Computed values

compound & space group & system & theory & remark & result & measured \\
\hline
CoPtNi$_{2}$Al$_{4}$ & I4/mmm & point defect Sn$_{\mathrm{Al}}$, 1 out of 16 & DFT-HSE06 & - & density of electronic states g(E) within roughly 0.4 eV on either side of the Fermi level 0.177 states/eV per atom; spin polarization ratio near the Fermi energy 11.29 %; net μ$_{spin}$ per cell 8.711 μB; maximum local spin moment 1.655 μB & - \\
PbVAsO$_{6}$ & P312 & neutral point defect Vac$_{\mathrm{O}}$, vs. pure elements, 27 atoms/cell & r2SCAN+rVV10 & - & defect formation enthalpy ΔH$_{f}$ 2.2 eV & - \\
Cs$_{2}$BaHg$_{2}$S$_{4}$ & C2/m & - & DFT-PBEsol & - & electron band mass 0.26 m_0 & - \\
Y$_{2}$PtSi & Amm2 & (010) surface, 7.9 Å thick film & PET-OMAD-S (machine-learned potential) & - & specific surface energy 1.3 J m-2 & - \\
CsLiTlBi & R3m & - & PET-MAD-S 1.6 (machine-learned potential) & without LO-TO splitting & highest phonon wavenumber at q = 0 (without LO–TO splitting) 294 cm⁻¹ & - \\
MnFe$_{2}$ZnN & P4/mmm & point defect Cd$_{\mathrm{Fe}}$, 1 out of 12 & SevenNet-l3i5 (machine-learned potential) & - & substitution energy 2.0 eV & - \\
ZrNi4P2 & P42/mnm & (001) surface, 7.1 Å film & DFT-HSE06 & - & theoretical band-gap energy 0.0 eV & - \\
B2 CoGa & Pm$\bar{3}$m & point defect Rh$_{\mathrm{Ga}}$, 1 out of 16 & DFT (LDA) & - & density of electronic states g(E) within roughly 0.4 eV on either side of the Fermi level 0.739 states/eV per atom & - \\
RuAl$_{2}$ & I4/mmm & - & DFT-r2SCAN & - & a-axis lattice constant 3.122 Å; c 8.443 Å & - \\
Co2Ag3Cu & P3m1 & (11-20) surface, 5.4 Å film & DFT-PBEsol & - & density of electronic states g(E) within roughly 0.2 eV on either side of the Fermi level 0.733 states/eV per atom; spin polarization ratio near the Fermi energy -54.48 %; maximum local spin moment 1.812 μB & - \\
RbAlSe$_{2}$ & C2/c & - & PBEsol+D3 & - & E$_{form}$ -1.2 eV per atom & - \\
MgAl$_{2}$Se$_{4}$ & I$\bar{4}$ & neutral point defect V$_{\mathrm{Al}}$ (site 1 of 2), vs. pure elements, 35 atoms/cell & DFT (LDA) & doubtful: it includes the strain energy of another functional's geometry & defect formation enthalpy ΔH$_{f}$ 5.3 eV & - \\
Zr$_{4}$NbPd$_{3}$ & P4/mmm & (110) surface, 9.6 Å thick film & DFT-PBEsol & - & specific surface energy 1.7 J m-2 & - \\
BiSb$_{5}$SeTe$_{8}$ & P1 & neutral point defect V$_{\mathrm{Te}}$ (site 3 of 8), supercell size: 30 atoms & evGW@r2SCAN & - & theoretical largest eigenvalue gap in the neighborhood of the Fermi level 0.484 eV; theoretical E$_{LUMO}$ − E$_{HOMO}$ 0.484 eV & - \\
rock-salt KBr & Fm$\bar{3}$m & neutral point defect V$_{\mathrm{K}}$, supercell size: 54 atoms & DFT-r2SCAN & - & net μ$_{spin}$ per cell 0.986 μB; maximum local spin moment 0.094 μB & - \\
RbAgF$_{2}$ & R$\bar{3}$m & (11$\bar{2}$0) surface, 12.3 Å thick film & HSEsol+SOC & - & theoretical band-gap energy 4.1 eV & - \\
Mg$_{3}$RhAl$_{3}$Si$_{2}$ & P$\bar{6}$2m & (10$\bar{1}$0) surface, 17.4 Å thick film & DFT (LDA) & doubtful: it includes the strain energy of another functional's geometry & specific surface energy 1.1 J m-2 & - \\
Y$_{6}$Ge$_{2}$As$_{3}$Se & P$\bar{1}$ & neutral point defect B$_{\mathrm{i}}$, vs. pure elements, 36 atoms/cell & DFT-HSE06 & doubtful: it includes the strain energy of another functional's geometry & defect formation enthalpy ΔH$_{f}$ 0.2 eV & - \\
Zr5Ti3N4 & Pmm2 & neutral Ti-on-Zr antisite (site 3 of 4), 36-atom cell, from the pure elements & DFT-r2SCAN & - & defect formation enthalpy ΔH$_{f}$ -0.1 eV & - \\
TiF & - & Cl substituting for F in a sheet, 1 in 18 & r2SCAN+SOC & - & work function φ 4.1 eV & - \\
Hg$_{3}$ZnS$_{4}$ & P$\bar{4}$3m & neutral point defect V$_{\mathrm{Zn}}$, vs. pure elements, 32 atoms/cell & DFT-r2SCAN & - & defect formation enthalpy ΔH$_{f}$ 4.0 eV & - \\
Sr$_{2}$Rh$_{2}$GeSi & P4mm & neutral point defect V$_{\mathrm{Sr}}$ (next to 4 Rh and 4 Si), supercell size: 24 atoms & r2SCAN+rVV10 & - & density of electronic states g(E) within roughly 0.4 eV on either side of the Fermi level 0.508 states/eV per atom & - \\
Mo$_{2}$GaC MAX phase & P6$_{3}$/mmc & (10$\bar{1}$0) surface, 10.5 Å thick film & DFT-PBEsol & - & theoretical band-gap energy 0.0 eV & bulk Mo2GaC (P63/mmc): band gap = 0 eV (a metal, no gap) \\
ZrCu$_{3}$ & C2/m & neutral point defect V$_{\mathrm{Cu}}$ (site 2 of 3), supercell size: 36 atoms & DFT-r2SCAN & - & density of electronic states g(E) within roughly 0.4 eV on either side of the Fermi level 0.829 states/eV per atom & - \\
Pb5HgTe6 & C2/m & neutral Te vacancy (site 1 of 2), 36-atom cell & mBEEF & - & theoretical E$_{LUMO}$ − E$_{HOMO}$ 0.000 eV & - \\
V$_{5}$Pd$_{7}$ & C2/m & (100) surface, 8.1 Å thick film & DFT-r2SCAN & doubtful: the cells may be in different spin or electronic states, so their differences needn't come from the stated change & specific surface energy 2.2 J m-2 & - \\
Ca$_{2}$RhF$_{8}$ & C2/m & (001) surface, 4.2 Å thick film & r2SCAN+D3(BJ) & - & magnetization M 0.1 μ_B/atom & - \\
Zn$_{5}$In$_{2}$Se$_{8}$ & I$\bar{4}$m2 & - & DFT-HSE06 & - & mean atomic volume 25 Å³ per atom & - \\
CsKNa$_{2}$Te$_{2}$ & P4mm & neutral point defect V$_{\mathrm{Cs}}$, supercell size: 24 atoms & DFT (LDA) & - & theoretical largest eigenvalue gap in the neighborhood of the Fermi level 1.815 eV; theoretical E$_{LUMO}$ − E$_{HOMO}$ 0.000 eV & - \\
Cd$_{4}$Hg$_{2}$S$_{5}$Se & P3m1 & point defect Bi$_{\mathrm{Hg}}$ (next to 1 S and 3 Se), 1 out of 6 & DFT-r2SCAN & doubtful: the moment doesn't fit the electron count, so bands are partly filled on this k-mesh & net μ$_{spin}$ per cell 0.806 μB; maximum local spin moment 0.047 μB & - \\
Ag$_{3}$BiTe$_{4}$ & Pmn2$_{1}$ & (010) surface, 15.5 Å thick film & DFT-PBEsol & - & density of electronic states g(E) within roughly 0.2 eV on either side of the Fermi level 0.504 states/eV per atom & - \\
Hf3Se & Cmcm & - & PET-OMat-S (machine-learned potential) & - & bulk modulus B 119 GPa & - \\